crystal, symmetry, system, theory, remark, result, lab value
hexagonal ordered In0.5Ga0.5Se, #186, -1.5% biaxial strain in the (0001) plane, r2SCAN+rVV10, -, energy difference ΔE with respect to the unstrained lattice 4.240 meV per atom; mean in-plane stress σ∥ (positive = tensile) -1.650 GPa, -
cubic MoSTe, #216, -, PET-OMat-S (machine-learned potential), -, bulk modulus B 64 GPa, -
hexagonal GaN, #194, -, PBE0@PBE, -, calculated lowest direct band-gap energy E_dir 3.557 eV, GaN (P63mc): band gap 3.4 eV (bulk)
WMoCo6, P-6m2, +1% uniaxial strain along [0001], DFT (PBE), -, mean atomic volume 11.6 A^3/atom, -
monoclinic ordered In0.75Ga0.25Se, #6, -3.6% uniaxial strain along [100], HSE06@PBE, -, calculated lowest direct band-gap energy E_dir 1.178 eV, -
rhombohedral ordered Ga0.5Al0.5N, #166, on the lattice of ScAlN2, rev-vdW-DF2, -, lowest q = 0 optical phonon frequency ν_opt (minus sign if imaginary) 115.4 cm-1, -
Li2W2O7, P-1, +1% biaxial strain in the (001) plane, PET-OMat-S (machine-learned potential), -, mean atomic volume 13.2 A^3/atom, unstrained Li2W2O7 (P-1): volume 12.26 Å³/atom (diffraction)
rhombohedral VNb4C5, #166, at 6 GPa, DFT-LDA, -, density of states N(E) averaged over approximately EF ± 0.2 eV 0.415 states/eV per atom, -
monoclinic Sn3Si2GeO12, #3, at 10 GPa, DFT (PBE), -, dilatation ΔV/V -19.88 %, -
trigonal Zn2AsI, #156, -, r2SCAN+D3(BJ), doubtful: it includes the strain energy of another functional's geometry, enthalpy of formation -0.40 eV per atom, -
trigonal AlCrTiC, #164, -, WC, -, calculated VBM–CBM gap 0.00 eV, -
cubic GaCd3N, #221, -, PET-OMat-S (machine-learned potential), -, G_VRH 9.48 GPa; Young's modulus (Voigt–Reuss–Hill average) 27.11 GPa; C11 76.23 GPa; C12 57.99 GPa; C44 9.73 GPa; Poisson's ratio (Hill) 0.429, -
orthorhombic ordered Mg0.8Zn0.2O, #71, on the lattice of Mg4CdO5, PBE+D3, -, calculated lowest direct band-gap energy E_dir 2.917 eV, -
tetragonal ordered SrHf0.5Ti0.5O3, #123, +1.5% biaxial strain in the (110) plane, DFT (PBEsol), -, average electron effective mass 0.65 m₀, -
hexagonal CrP, #194, on the lattice of CrAs, DFT-LDA, -, magnetic moment 1.15 μB per atom, -
orthorhombic NbTaO5, #25, +0.5% uniaxial strain along [001], DFT (PBE), -, "hole effective mass (harmonic mean over directions) 1.920 m₀; energy difference ΔE with respect to the unstrained lattice 0.253 meV per atom; σ (uniaxial, tension positive) 1.395 GPa", -
monoclinic Ga2In2N3As, #6, -, DFT (PBE), -, enthalpy of formation -0.06 eV per atom, -
rhombohedral Pb3SiS8, #166, -0.8% biaxial strain in the (0001) plane, DFT (PBEsol), -, density of states N(E) averaged over approximately EF ± 0.4 eV 0.298 states/eV per atom, -
tetragonal ordered AlP0.75As0.25, #121, +1% biaxial strain in the (001) plane, MACE-MPA-0 (machine-learned potential), -, energy difference ΔE with respect to the unstrained lattice 1.507 meV per atom; mean in-plane stress σ∥ (positive = tensile) 1.125 GPa, -
tetragonal ordered Li3SCl0.5I0.5, #123, -, DFT (PBE), -, enthalpy of formation -1.33 eV per atom, -
monoclinic GaAlIn4Se3S3, #8, -, DFT-LDA, -, mean atomic volume 23.0 A^3/atom, -
NbMoS4, P-6m2, -, GFN1-xTB (tight binding), doubtful: it relaxed to a cell whose proportions differ from the given one's by over 8%, density of states N(E) averaged over approximately EF ± 0.2 eV 0.742 states/eV per atom, -
rhombohedral YNaAsBr, #160, -1% biaxial strain in the (0001) plane, DFT-LDA, -, energy difference ΔE with respect to the unstrained lattice 1.378 meV per atom; mean in-plane stress σ∥ (positive = tensile) -0.883 GPa, -
tetragonal TiV2Ta2C5, #139, -, SevenNet-l3i5 (machine-learned potential), -, C44 117.7 GPa; Poisson's ratio (Hill) 0.273; polycrystalline P-wave velocity 7.579 km s⁻¹; transverse acoustic velocity vT in polycrystalline form 4.233 km s⁻¹; θD from elastic constants 644.9 K, -
tetragonal SnZrPb2O6, #99, -0.75% biaxial strain in the (100) plane, DFT (PBE), -, calculated lowest direct band-gap energy E_dir 2.582 eV, -
soda niter (NaNO3), -, -0.5% uniaxial strain along [11-20], DFT (r2SCAN), -, unit-cell edge length a 5.068 Å; unit cell dimension c 16.27 Å; crystallographic density Dx 2.348 g/cm^3; average nearest-neighbor distance ⟨dNN⟩ 1.479 Å; minimum first-shell distance around Na 2.362 Å; distance from sodium to the furthest atom in its first coordination sphere 2.365 Å, "unstrained NaNO3 (soda niter (calcite type), R-3c): a = 5.07, c = 16.829 Å (298 K, X-ray diffraction); unstrained NaNO3 (soda-niter, R-3c): density 2.25 g/cm³"
cubic ordered Al0.75Ga0.25N, #221, +1.5% biaxial strain in the (001) plane, DFT (PBEsol), -, static εr 27.0, -
tetragonal ordered Zr0.5Hf0.5O2, #115, at 12 GPa, DFT (PBE), -, dilatation ΔV/V -5.869 %, -
monoclinic CoLiF4, #14, "+2% uniaxial strain along [100], other dimensions held", RPBE, not the ground state, magnetic moment 0.67 μB per atom, -
tetragonal Ga2MnSe4, #121, -, DFT (r2SCAN), -, maximum local spin moment 4.250 Bohr magnetons, "Ga2MnSe4 (I-4): ordered moment 4.8 μB (for Mn, neutron powder diffraction at 4.2 and 3 K)"
AgNaCl2, R-3m, -, DFT (PBE), -, calculated lowest direct band-gap energy E_dir 2.651 eV, -
cubic TiPbO3, #221, at 20 GPa, DFT (r2SCAN), -, unit-cell edge length a 3.824 Å; crystallographic density Dx 9.000 g/cm^3; average nearest-neighbor distance ⟨dNN⟩ 2.070 Å; average distance from the Ti site to its 6 nearest neighbors 1.912 Å, "TiPbO3 (cubic perovskite, Pm-3m) at ambient pressure: a = 3.96 Å; TiPbO3 (tetragonal, P4mm) at ambient pressure: density 7.95 g/cm³ (single crystal, 293 K)"